Simulation summary

- B20 NiSi(001) surface, 6.8 Å thin film: DFT-LDA near-Fermi-level density of states (DOS, window half-width ≈ 0.2 eV) 0.362 states/eV per atom
- NaTl-type InNa(001) surface, 7.4 Å thin film: DFT-LDA near-Fermi-level density of states (DOS, window half-width ≈ 0.2 eV) 0.656 states/eV per atom
- ordered Mg0.75Cd0.25, slab cut parallel to the (111) plane, thickness ~8 Å, Hg replacing the outermost Cd atoms: DFT-LDA (remark: doubtful) near-Fermi-level density of states (DOS, window half-width ≈ 0.2 eV) 0.572 states/eV per atom
- AuSrSi3(100) surface (I4mm), 4.4 Å thin film: BLYP near-Fermi-level density of states (DOS, window half-width ≈ 0.2 eV) 0.504 states/eV per atom
- Al, slab cut parallel to the (111) plane, ≈12-Å-thick layer: revPBE (remark: doubtful: the k-mesh, or the interpolation on it, may be too coarse) near-Fermi-level density of states (DOS, window half-width ≈ 0.2 eV) 0.478 states/eV per atom
- In3Ni2, slab cut parallel to the (0001) plane, ≈11-Å-thick layer: rVV10 near-Fermi-level density of states (DOS, window half-width ≈ 0.2 eV) 0.494 states/eV per atom
- WMoO4 (Cmmm), (100) surface, 10.5 Å film: GGA-PBEsol near-Fermi-level density of states (DOS, window half-width ≈ 0.2 eV) 0.411 states/eV per atom
- delta-WN (P-6m2): DFT-LDA near-Fermi-level density of states (DOS, window half-width ≈ 0.2 eV) 0.489 states/eV per atom, average Fermi velocity 7.355 10⁵ m/s
- CoTiZrSi2(100) surface (I-4m2), 5.6 Å thin film: revPBE near-Fermi-level density of states (DOS, window half-width ≈ 0.2 eV) 0.781 states/eV per atom, spin polarization near the Fermi level -6.00 %, maximum site-projected spin moment 0.820 μ_B
- Pt2GeSi (Pmma): r²SCAN near-Fermi-level density of states (DOS, window half-width ≈ 0.2 eV) 0.165 states/eV per atom
- 4H-Au(0001) surface (P63/mmc), 16.8 Å thin film: GGA-PBE near-Fermi-level density of states (DOS, window half-width ≈ 0.2 eV) 0.303 states/eV per atom
- W2RuZr3Si3, slab cut parallel to the (010) plane, film thickness ca. 12 Å, Miller–Bravais indices {10-10} in the hexagonal parent, Pt substitution at the outermost Si positions: revPBE near-Fermi-level density of states (DOS, window half-width ≈ 0.2 eV) 0.707 states/eV per atom
- Pd(001) surface (Fm-3m), 5.8 Å thin film: LDA+SOC near-Fermi-level density of states (DOS, window half-width ≈ 0.2 eV) 2.145 states/eV per atom
- SnGe5 (P3m1): GGA-PBE near-Fermi-level density of states (DOS, window half-width ≈ 0.2 eV) 0.063 states/eV per atom
- NiO, slab cut parallel to the (001) plane, thickness ~10 Å, Cu replacing the outermost Ni atoms: GGA-PBEsol near-Fermi-level density of states (DOS, window half-width ≈ 0.2 eV) 0.646 states/eV per atom, spin polarization near the Fermi level -4.80 %
- Al3Ag2Co2 (Cm): PW91 near-Fermi-level density of states (DOS, window half-width ≈ 0.2 eV) 0.504 states/eV per atom
- C49 ZrSi2(001) surface, 7.3 Å thin film: GGA-PBEsol near-Fermi-level density of states (DOS, window half-width ≈ 0.2 eV) 0.393 states/eV per atom
- CuZnSe2 (R3m), (11-20) surface, 5.8 Å film: GGA-PBE near-Fermi-level density of states (DOS, window half-width ≈ 0.2 eV) 0.888 states/eV per atom
- NbCrO4(100) surface (I-4m2), 5.8 Å thin film: GGA-PBEsol near-Fermi-level density of states (DOS, window half-width ≈ 0.2 eV) 0.255 states/eV per atom, spin polarization near the Fermi level 78.00 %, maximum site-projected spin moment 2.172 μ_B
- Ni(110) surface (Fm-3m), 7.3 Å thin film: DFT-LDA near-Fermi-level density of states (DOS, window half-width ≈ 0.2 eV) 1.883 states/eV per atom, spin polarization near the Fermi level -83.69 %, maximum site-projected spin moment 0.752 μ_B
- Mn2LaSi2 (I4/mmm): GGA-PBEsol near-Fermi-level density of states (DOS, window half-width ≈ 0.2 eV) 0.598 states/eV per atom, spin polarization near the Fermi level -3.31 %, maximum site-projected spin moment 1.762 μ_B; vs observed: ordered moment = 2.74 μB (for Mn, 4.2 K, neutron powder diffraction)
- Ni2BaAsP(100) surface (I4mm), 7.9 Å thin film: WC near-Fermi-level density of states (DOS, window half-width ≈ 0.2 eV) 0.838 states/eV per atom
- SnNi2LaSi (I4mm): GGA-PBEsol near-Fermi-level density of states (DOS, window half-width ≈ 0.2 eV) 0.780 states/eV per atom
- Bi2Te3-type In2Te3 (R-3m), nanosheet, number of layers: 1: r²SCAN+D3(BJ) near-Fermi-level density of states (DOS, window half-width ≈ 0.2 eV) 0.311 states/eV per atom
- NiPdSi2 (Pmc21): GGA-PBEsol near-Fermi-level density of states (DOS, window half-width ≈ 0.2 eV) 0.278 states/eV per atom
- Mn2AlB2 MAB phase (Cmmm), (100) surface, 8.7 Å film: GGA-PBE near-Fermi-level density of states (DOS, window half-width ≈ 0.2 eV) 0.528 states/eV per atom, spin polarization near the Fermi level 26.95 %, maximum site-projected spin moment 2.591 μ_B
- BaCu (P63/mmc), (10-10) surface, 3.9 Å film: GGA-PBE near-Fermi-level density of states (DOS, window half-width ≈ 0.2 eV) 0.926 states/eV per atom
- FeSb2, slab cut parallel to the (010) plane, thickness ~13 Å, P replacing the outermost Sb atoms: DFT-LDA near-Fermi-level density of states (DOS, window half-width ≈ 0.2 eV) 0.652 states/eV per atom, spin polarization near the Fermi level -19.84 %, maximum site-projected spin moment 0.661 μ_B
- WTaN2 (Pmn21): r²SCAN near-Fermi-level density of states (DOS, window half-width ≈ 0.2 eV) 0.470 states/eV per atom
- Li2AgSn (F-43m), (110) surface, 7.0 Å film: GGA-PBEsol near-Fermi-level density of states (DOS, window half-width ≈ 0.2 eV) 0.444 states/eV per atom
- delta′-Ti2N: GGA-PBEsol near-Fermi-level density of states (DOS, window half-width ≈ 0.2 eV) 0.411 states/eV per atom
- PtIrO4(100) surface (P-421m), 9.1 Å thin film: DFT-LDA near-Fermi-level density of states (DOS, window half-width ≈ 0.2 eV) 0.595 states/eV per atom